Crystal, Symmetry, System, experiment, Functional, Remark, Result
Ga1 Ni6 Si1, P4/mmm, -, -, WC, -, D(E) averaged from about 0.2 eV below to about 0.2 eV above E_F 0.923 states/eV per atom
MoN (molybdenum mononitride), P6_3/mmc, -, -, r2SCAN, "doubtful: the average over energy may be far from the value at the Fermi level itself, and can even change the other way", D(E) averaged from about 0.2 eV below to about 0.2 eV above E_F 0.361 states/eV per atom
Bi3 Ca1, Pm-3m, -, -, PBEsol, doubtful, D(E) averaged from about 0.2 eV below to about 0.2 eV above E_F 0.450 states/eV per atom; Fermi-surface average of v_F 9.781 10⁵ m/s
C2 Si1 Ta1, R3m, -, -, PBE, -, D(E) averaged from about 0.2 eV below to about 0.2 eV above E_F 0.383 states/eV per atom; Fermi-surface average of v_F 3.692 10⁵ m/s
H1 Mo1 Ti1, Amm2, -, -, LDA, -, D(E) averaged from about 0.2 eV below to about 0.2 eV above E_F 0.666 states/eV per atom; Fermi-surface average of v_F 4.091 10⁵ m/s
MgGeN2, P-6m2, -, -, r2SCAN+D3(BJ), doubtful, D(E) averaged from about 0.2 eV below to about 0.2 eV above E_F 0.038 states/eV per atom
Ir1 Ru1, P-6m2, +0.5% biaxial strain in the (10-10) plane, -, PBE, -, D(E) averaged from about 0.2 eV below to about 0.2 eV above E_F 0.944 states/eV per atom; Fermi-surface average of v_F 5.278 10⁵ m/s; E_strained − E_unstrained 1.458 meV atom⁻¹; mean biaxial stress (tension positive) 3.386 GPa
BaHg2As2, I4/mmm, "+2.4% uniaxial strain along [110], other dimensions held", -, WC, -, "D(E) averaged from about 0.2 eV below to about 0.2 eV above E_F 0.213 states/eV per atom; E_strained − E_unstrained 3.334 meV atom⁻¹; σ (uniaxial, tension positive) 1.703 GPa"
Hf1 S4 Sn1, Cmmm, "-2.4% biaxial strain in the (001) plane, other dimensions held", -, PBEsol, -, D(E) averaged from about 0.2 eV below to about 0.2 eV above E_F 0.079 states/eV per atom; E_strained − E_unstrained 15.92 meV atom⁻¹; mean biaxial stress (tension positive) -4.921 GPa
Au7Zn, P2/m, +1.5% uniaxial strain along [010], -, PBE, -, D(E) averaged from about 0.2 eV below to about 0.2 eV above E_F 0.297 states/eV per atom
body-centered cubic metallic silver, -, -, -, SCC-DFTB (tight binding), -, D(E) averaged from about 0.2 eV below to about 0.2 eV above E_F 0.350 states/eV per atom; Fermi-surface average of v_F 11.51 10⁵ m/s; ΔE vs. FCC 5.35 meV atom⁻¹
Ge1 Ir1 Ni1 Si1, Pmc2_1, -, -, MS2, -, D(E) averaged from about 0.2 eV below to about 0.2 eV above E_F 0.323 states/eV per atom
ordered Hf0.2Zr0.8N, R-3m, +3% uniaxial strain along [0001], -, r2SCAN, -, D(E) averaged from about 0.2 eV below to about 0.2 eV above E_F 0.329 states/eV per atom
B1 Ga1 In1 Sb3, P3m1, -, -, PBEsol, -, D(E) averaged from about 0.2 eV below to about 0.2 eV above E_F 0.124 states/eV per atom
TiWCo4, F-43m, -, -, PBE, -, D(E) averaged from about 0.2 eV below to about 0.2 eV above E_F 1.594 states/eV per atom; spin polarization P close to the Fermi level -16.14 %; max. atomic spin moment m_s 0.408 Bohr magnetons
Fe4C, Pm-3m, on the lattice of V4C, -, PBEsol, -, D(E) averaged from about 0.2 eV below to about 0.2 eV above E_F 1.095 states/eV per atom; spin polarization P close to the Fermi level -44.27 %; max. atomic spin moment m_s 3.050 Bohr magnetons
ordered Zr0.2Ti0.8N, Immm, at 3 GPa, -, PBE, -, D(E) averaged from about 0.2 eV below to about 0.2 eV above E_F 0.395 states/eV per atom
Se1 Te1 V1, -, "atomically thin sheet, +3% uniaxial strain in its plane, at right angles to a shortest lattice vector, other dimensions held", -, PBE, -, D(E) averaged from about 0.2 eV below to about 0.2 eV above E_F 0.293 states/eV per atom; spin polarization P close to the Fermi level -22.51 %; max. atomic spin moment m_s 0.883 Bohr magnetons
Al2 Au1 Bi2, C2/c, +1% uniaxial strain along [001], -, PBE, -, D(E) averaged from about 0.2 eV below to about 0.2 eV above E_F 0.362 states/eV per atom
Li2Mg4CoAu, R-3m, +2.4% uniaxial strain along [0001], -, PBEsol, -, "D(E) averaged from about 0.2 eV below to about 0.2 eV above E_F 0.531 states/eV per atom; E_strained − E_unstrained 3.050 meV atom⁻¹; σ (uniaxial, tension positive) 2.480 GPa"
TiSi (titanium monosilicide), Cmmm, +1.5% biaxial strain in the (001) plane, -, PBEsol, -, D(E) averaged from about 0.2 eV below to about 0.2 eV above E_F 0.562 states/eV per atom; E_strained − E_unstrained 4.381 meV atom⁻¹; mean biaxial stress (tension positive) 3.184 GPa
face-centered cubic elemental tantalum, -, -, -, LDA, -, D(E) averaged from about 0.2 eV below to about 0.2 eV above E_F 1.201 states/eV per atom; Fermi-surface average of v_F 5.886 10⁵ m/s
ordered Hf0.5Zr0.5, Pm-3m, at 3 GPa, -, rev-vdW-DF2, -, D(E) averaged from about 0.2 eV below to about 0.2 eV above E_F 1.666 states/eV per atom; Fermi-surface average of v_F 4.105 10⁵ m/s; enthalpy difference with respect to the P-6m2 structure 115.2 meV atom⁻¹
Cl1 Mg2 Mo1 N2, P-6m2, -, -, PW91, -, D(E) averaged from about 0.2 eV below to about 0.2 eV above E_F 0.432 states/eV per atom
In2O (diindium monoxide), Pn-3m, -, -, LDA, -, D(E) averaged from about 0.2 eV below to about 0.2 eV above E_F 0.518 states/eV per atom; elastic modulus C44 -12.56 GPa
CuCo7, P4/mmm, -, -, PBEsol, -, D(E) averaged from about 0.2 eV below to about 0.2 eV above E_F 1.110 states/eV per atom; spin polarization P close to the Fermi level -73.00 %; max. atomic spin moment m_s 1.708 Bohr magnetons
Al1 In1 O3, Pm-3m, at 6 GPa, -, PBE, -, D(E) averaged from about 0.2 eV below to about 0.2 eV above E_F 0.237 states/eV per atom
F6 I1 K2 Pb1, Fm-3m, -, -, LDA, -, D(E) averaged from about 0.2 eV below to about 0.2 eV above E_F 0.844 states/eV per atom
Au2 Mn1, I4/mmm, "+3% biaxial strain in the (001) plane, other dimensions held", unstrained Au2 Mn1 (I4/mmm): ordered moment 3.5 μB (for Mn), revPBE, -, D(E) averaged from about 0.2 eV below to about 0.2 eV above E_F 0.348 states/eV per atom; Fermi-surface average of v_F 7.727 10⁵ m/s; spin polarization P close to the Fermi level -9.75 %; max. atomic spin moment m_s 3.978 Bohr magnetons
C1 N1 Ta1 Zr1, R3m, -, -, PBE, -, D(E) averaged from about 0.2 eV below to about 0.2 eV above E_F 0.302 states/eV per atom; Fermi-surface average of v_F 7.420 10⁵ m/s
MnFeB2, Pmc21, -, -, PBEsol, -, D(E) averaged from about 0.2 eV below to about 0.2 eV above E_F 0.497 states/eV per atom; spin polarization P close to the Fermi level -59.81 %; max. atomic spin moment m_s 1.690 Bohr magnetons
ordered Hf0.6Zr0.4N, R-3m, "+2% uniaxial strain along [1-100], other dimensions held", -, r2SCAN, -, "D(E) averaged from about 0.2 eV below to about 0.2 eV above E_F 0.323 states/eV per atom; E_strained − E_unstrained 6.413 meV atom⁻¹; σ (uniaxial, tension positive) 8.986 GPa"